Computed values

1. As2SO2 (P1), P1 order with 67% unlike pairs: DFT-LDA V/N 18.2 A^3/atom
2. germanium carbide (GeC) (P63/mmc), ε_[0001] = -1.2%, uniaxial: GFN1-xTB (tight binding) (remark: doubtful: it relaxed to a cell whose proportions differ from the given one's by over 8%) V/N 19.0 A^3/atom
3. Rh5Pt4 (I4/mmm): DFT (PBEsol) V/N 14.2 A^3/atom
4. ScGaBr6 (Fm-3m): DFT (PBEsol) V/N 34.0 A^3/atom
5. RuFeP4 (P2/m), +1% biaxial strain in the (001) plane: rMS-RPBEl V/N 13.8 A^3/atom
6. CuZnAlSe3 (Cm): DFT (PBEsol) V/N 21.8 A^3/atom
7. SrGaTaO5 (C2/c), ε_[010] = -1.5%, uniaxial: PET-OMat-S (machine-learned potential) V/N 14.0 A^3/atom
8. Sc4Se3Te3 (R-3m), -0.75% biaxial strain in the (0001) plane: rev-vdW-DF2 V/N 26.3 A^3/atom
9. WGaI6 (F-43m): SOGGA V/N 38.2 A^3/atom
10. Y3CoGaS7 (P63): DFT (PBEsol) V/N 19.3 A^3/atom
11. C3H3FN2O3 (P21/m): rVV10 V/N 10.6 A^3/atom
12. GaBiS (C2/m), (100) plane strained biaxially by +1%: r²SCAN+D3(BJ) V/N 27.3 A^3/atom
13. hafnium dichloride (HfCl2) (Fmm2): vdW-DF2 V/N 22.9 A^3/atom
14. TiFe3Ga2 (P4/mmm): PET-OMat-S (machine-learned potential) V/N 12.4 A^3/atom
15. MgIrZn2O6 (R3), at a pressure of 10 GPa: DFT (PBEsol) V/N 9.9 A^3/atom
16. yttrium monocarbide (YC) (P63/mmc): DFT (PBEsol) V/N 16.2 A^3/atom
17. Ti2V2Si2C (Cm), at a pressure of 6 GPa: PET-OMAD-S (machine-learned potential) V/N 12.5 A^3/atom
18. 6H-zinc sulfide (P63mc), (10-10) plane strained biaxially by -2%: PET-OMat-S (machine-learned potential) V/N 19.7 A^3/atom [lab value: unstrained ZnS (4-layer polytype, P63mc): volume 19.81 Å³/atom (diffraction)]
19. PbRhF6 (R-3): SevenNet-l3i5 (machine-learned potential) V/N 16.6 A^3/atom
20. Hf3Ga2 (P4/mbm), (001) plane strained biaxially by +2%: DFT (PBEsol) V/N 18.7 A^3/atom
21. Ti2MnFe (P4/mmm), P4/mmm chemical order, 67% hetero-pairs: PET-OMat-S (machine-learned potential) V/N 13.1 A^3/atom
22. NdIrSb (I41md): SevenNet-l3i5 (machine-learned potential) V/N 25.0 A^3/atom
23. ordered Hf0.5Zr0.5AlN2 (R3m): DFT (r2SCAN) V/N 10.2 A^3/atom
24. C6H8N2O2 (P21/c): r²SCAN+D3(BJ) V/N 8.4 A^3/atom [lab value: volume 8.64 Å³/atom (173 K, diffraction)]
25. ordered ScTe0.75Se0.25 (Cmmm), ε_[100] = +1.2%, uniaxial: PET-MAD-S 1.6 (machine-learned potential) V/N 24.2 A^3/atom
26. ordered Sr2Ir2GaSi0.5Ge0.5 (I4mm), ε_[100] = -1.2%, uniaxial: PET-OMAD-S (machine-learned potential) V/N 22.6 A^3/atom
27. AgCuHgSnTe4 (I-4), ε_[100] = +3%, uniaxial: DFT (PBEsol) V/N 31.3 A^3/atom
28. Au6Sn2Bi3Sb (Amm2), ε_[001] = -1.6%, uniaxial: PET-MAD-S 1.6 (machine-learned potential) V/N 24.2 A^3/atom
29. CrV3P4 (Pm): HSEsol V/N 12.3 A^3/atom
30. 3R delafossite YCuO2, (10-10) plane strained biaxially by +2.4%: DFT (PBEsol) V/N 15.5 A^3/atom
31. indium monoselenide (InSe) (C2/m), ε_[100] = -1%, uniaxial: r²SCAN+D3(BJ) (remark: doubtful: it relaxed to a cell whose proportions differ from the given one's by over 8%) V/N 27.0 A^3/atom
32. CdGe4Se5 (I4/mmm): HSE12s V/N 22.3 A^3/atom